Computed values

AlGaMgSe2Te2 (space group C2) by r²SCAN+rVV10 → volume 28.5 Å³/atom
manganese aluminum fluoride MnAlF5 (space group Immm), biaxial ε_∥ = +2.4%, (100) plane by WC → volume 12.8 Å³/atom; vs observed: unstrained MnAlF5 (Cmcm): volume = 12.03 Å³/atom (diffraction)
NbRh3 (space group Pm-3m), -1.5% biaxial strain in the (110) plane by DFT-r2SCAN → volume 14.2 Å³/atom; vs observed: unstrained NbRh3 (Pm-3m): volume = 14.43 Å³/atom (diffraction)
Y4CS2 (space group Cmmm) by DFT-HSE06 → volume 22.5 Å³/atom
cesium calcium phosphide CsCaP (space group P4/nmm), biaxial ε_∥ = -1%, (001) plane by BEEF-vdW → volume 35.5 Å³/atom
Cd5Se3Te2 (space group Imm2), +0.8% biaxial strain in the (010) plane by DFT-r2SCAN → volume 31.5 Å³/atom
Ti2AgAl3 (space group P3m1) by AM05 → volume 16.4 Å³/atom
AgCuTlCsBr3Cl (space group P1) by DFT-r2SCAN → volume 34.7 Å³/atom